Cr2HfAlN4 (P2/m); PET-OMat-S (machine-learned potential) (remark: without LO-TO splitting); top zone-centre optical mode 681 cm-1
hexagonal HfSiC2 (P6_3mc), +1.5% biaxial strain in the (10-10) plane; DFT-PBEsol (remark: doubtful); mean electronic dielectric constant ε∞ 13.05; polarization-averaged long-wavelength refractive index 3.613
trigonal GaInN2 (P3m1), +3% shear strain between [11-20] and [1-100]; GFN1-xTB (tight binding); strain energy Es 1.533 meV/atom; shear stress component 1.163 GPa
tetragonal Co3Fe13 (P4/mmm); DFT (LDA); total magnetic moment per atom 2.39 μB per atom
quartz-type GaAsO4, +3% biaxial strain in the (11-20) plane; PBE0@PBE; calculated Eg (direct) 5.641 eV
IrV3O8 (C2/m); vdW-DF-C09 (remark: doubtful: it includes the strain energy of another functional's geometry); formation energy from the elements -2.38 eV/atom
monoclinic Sn2InCuAg4 (Pm), -2% biaxial strain in the (010) plane; DFT-PBE (remark: doubtful); strain energy Es 3.827 meV/atom
trigonal Zn3Hg3STe5 (P3m1); DFT-HSE06; calculated Eg (direct) 0.263 eV
rhombohedral Ti2AlCuO6 (R3), -2.25% biaxial strain in the (0001) plane, other dimensions held; DFT-r2SCAN (remark: doubtful); mean electronic dielectric constant ε∞ 8.692; polarization-averaged long-wavelength refractive index 2.948
cubic Ga4N (Pm-3m); DFT-PBE; DOS near EF (about ±0.2 eV) 0.460 states/eV per atom
BaSrTi2O6 (I4mm), +2.4% biaxial strain in the (001) plane; rigid-ion Morse (force field) (remark: doubtful); strain energy Es 9.592 meV/atom; average of the two in-plane principal stresses (tension taken as positive) 4.949 GPa
In2Te3, sheet; PBE+D3(BJ); DOS near EF (about ±0.2 eV) 0.400 states/eV per atom
Cd2SSe (P3m1), +1.5% biaxial strain in the (0001) plane; Stillinger-Weber (force field) (remark: without LO-TO splitting); top zone-centre optical mode 356 cm-1
monoclinic ZnN2H4Se (P2_1), on the lattice of ZnN2H4Te; PET-OMAD-S (machine-learned potential) (remark: without LO-TO splitting); top zone-centre optical mode 3347 cm-1
rhombohedral NbV4N5 (R-3m); MACE-MPA-0 (machine-learned potential); mean atomic volume 9.0 Å³/atom
cubic Ni3Mg3As4 (P-43m); DFT-PBEsol; min. optical phonon freq. at Γ (imag. as negative) 73.86 cm-1
tetragonal TiZr2Hf2N5 (I4mm); DFT (LDA); DOS near EF (about ±0.2 eV) 0.355 states/eV per atom
cubic Te (Pm-3m), -1.5% biaxial strain in the (110) plane; DFT-PBE; mean atomic volume 32.3 Å³/atom [expt.: unstrained Te (P3121): volume 33.94 Å³/atom (diffraction)]
MnAuNiIn (F-43m), +2.25% shear strain between [110] and [001]; vdW-DF; DOS near EF (about ±0.2 eV) 0.569 states/eV per atom; average Fermi velocity 5.727 10⁵ m/s; DOS spin polarization near EF -31.29 %; maximum local spin moment 3.693 μ_B
Mo2SSe3, sheet, +2% uniaxial strain in its plane, at right angles to a shortest lattice vector; DFT-PBE; strain energy Es 4.015 meV/atom; uniaxial stress as force per unit width (positive for tension) 2.010 N/m
orthorhombic Hf2SrBaO6 (Amm2); SevenNet-l3i5+D3(BJ) (machine-learned potential) (remark: doubtful); formation energy from the elements -3.47 eV/atom
orthorhombic NiPd3FeMn3 (Imm2), -3% uniaxial strain along [100]; PET-OMat-S (machine-learned potential) (remark: not the ground state); mean atomic volume 14.0 Å³/atom
PbSnO2, sheet, +0.8% biaxial strain in its plane; WC; conduction-band effective mass 0.79 m_0
monoclinic Ge4S2SeTe (Pm), +2% biaxial strain in the (001) plane, other dimensions held; DFT (LDA); strain energy Es 5.337 meV/atom; average of the two in-plane principal stresses (tension taken as positive) 2.110 GPa